First-principles data

Within r²SCAN, EuPbS2 (R-3m, rhombohedral) (-1.5% (0001) biaxial strain) is found to have a net magnetic moment of 1.75 μB/atom.

Within r²SCAN, KScNiF6 (Imma) is found to have a net magnetic moment of 0.00 μB/atom.

Within vdW-DF-cx, RuCoGeSi (Pmn21, orthorhombic) is found to have a net magnetic moment of 0.10 μB/atom.

Within GGA-PBEsol, Hf2NbVN4 (C2/m, monoclinic) (-0.8% [010] uniaxial strain) is found to have a net magnetic moment of 0.05 μB/atom.

Within vdW-DF-cx, VPtSe4 (C2/m, monoclinic) (+2.4% (100) biaxial strain) is found to have a net magnetic moment of 0.22 μB/atom.

lithium hexafluoromanganate(IV) (P42/mnm, tetragonal) (-1.6% (001) biaxial strain) was studied in GGA-PBEsol, where its net magnetic moment equals 0.33 μB/atom.

Within GGA-PBE, Fe3CoPt3Ni5 (Pmm2, orthorhombic) (+3% (001) biaxial strain) is found to have a net magnetic moment of 1.26 μB/atom.

CoAg3 (Pmm2, orthorhombic) was studied in GGA-PBEsol, where its net magnetic moment equals 0.42 μB/atom.

CdCrSe2 (R3m, rhombohedral) was studied in GGA-PBEsol, where its net magnetic moment equals 1.00 μB/atom.

Within GGA-PBE, FeCoB (Amm2, orthorhombic) (+1.5% [100] uniaxial strain) is found to have a net magnetic moment of 0.99 μB/atom.

Within LDA, MnGeO3 (R3c) (-2.4% biaxial strain in the (0001) plane) is found to have a net magnetic moment of 0.00 μB/atom.

BaHfCr2O7 (Imma) was studied in HSE, where its net magnetic moment equals 0.36 μB/atom.

Within rev-vdW-DF2, MgCu3O4 (Amm2) is found to have a net magnetic moment of 0.11 μB/atom.

Heusler TiCo2Sn (under 1.5 GPa pressure) was studied in LAK, where its net magnetic moment equals 0.50 μB/atom. Measurements on TiCo2Sn (L2_1 Heusler, Fm-3m) at ambient pressure find a saturation moment per atom of 0.4925 μB (5 K, SQUID magnetometry).

Within GGA-PBE, MnFe4Co2 (Fmm2, orthorhombic) (+0.8% (001) biaxial strain) is found to have a net magnetic moment of 2.04 μB/atom.

Sb2TaMoO8 (I-4) was studied in RPBE, where its net magnetic moment equals 0.08 μB/atom.

Within GGA-PBEsol, chromium niobate (Cmmm, orthorhombic) is found to have a net magnetic moment of 0.50 μB/atom.

La2MnAlO6 (P4/mmm, tetragonal) was studied in LDA, where its net magnetic moment equals 0.25 μB/atom.

Within HSEsol, pyrophanite (manganese titanate) (remark: not the ground state) is found to have a net magnetic moment of 1.00 μB/atom.

Within GGA-PBEsol, CdFeOS (R3m, rhombohedral) (under uniaxial strain of -1.5% in the [0001] direction, other dimensions fixed) is found to have a net magnetic moment of 0.93 μB/atom.

CsSrFeO3 (Cmce, orthorhombic) was studied in PBE+U, where its net magnetic moment equals 0.00 μB/atom.

A freestanding sheet of Mn2AsPS6 (in-plane strain: +6%, biaxial) was studied in r²SCAN, where its net magnetic moment equals 0.80 μB/atom.

Within r²SCAN+rVV10, BiVSe4 (P2/m, monoclinic) is found to have a net magnetic moment of 0.12 μB/atom.

Within HSEsol, MgHg2CoO4 (Cm) is found to have a net magnetic moment of 0.00 μB/atom.